Simulation summary

- Zr₃Ru₃VSi₂(101̄0) (P6̄2m, hexagonal), 17.2 Å slab: DFT-r2SCAN calculated band-gap energy 0.0 eV
- PbSi3C3Sn (P3m1), sheet, 2 layers: PW91 calculated band-gap energy 0.0 eV
- beta-InSe, two-dimensional (2D) nanosheet, number of layers: 3: DFT-HSE06 calculated band-gap energy 1.6 eV; vs expt.: InSe (P63/mmc): band gap = 1.34 eV (as the energy of the lowest free exciton, at 17 K, by optical absorption, on a single crystal)
- Ni₃Fe, (111)-oriented film, about 10 Å thick, with cobalt in place of the outermost nickel: DFT-PBE calculated band-gap energy 0.0 eV
- Ge6SiC (P3m1), (11-20) surface, 7.6 Å film: DFT-PBEsol calculated band-gap energy 0.0 eV
- In₃AlGaP₅ (Cm, monoclinic): HSE06@PBE calculated band-gap energy 1.6 eV
- Si(111), 9.4 Å thick hydrogen-passivated film: DFT-PBEsol calculated band-gap energy 1.0 eV; vs expt.: bulk Si (Fd-3m): band gap = 1.11 eV (300 K)
- ferrite (Fe), (111) slab, 9.8 Å slab: DFT-PBE calculated band-gap energy 0.0 eV; vs expt.: bulk Fe (Im-3m): band gap = 0 eV (a metal, no gap)
- Cu2O (Pn-3m): DFT-HSE06 calculated band-gap energy 2.1 eV; vs expt.: band gap = 2.0 eV (0 K)
- MgTa2O6 (P42/mnm), (001) surface, 18.4 Å film: DFT-PBEsol calculated band-gap energy 2.7 eV; vs expt.: MgTa2O6 (P42/mnm): optical gap = 4.28 eV (at an unstated temperature, from the absorption edge in transmission, on a single crystal)
- PtFe, (110)-oriented film, about 8 Å thick, with ruthenium in place of the outermost iron: WC calculated band-gap energy 0.0 eV
- SiO₂, (0001)-oriented film, about 7 Å thick, with sulfur in place of the outermost oxygen: HSE06@PBE calculated band-gap energy 4.1 eV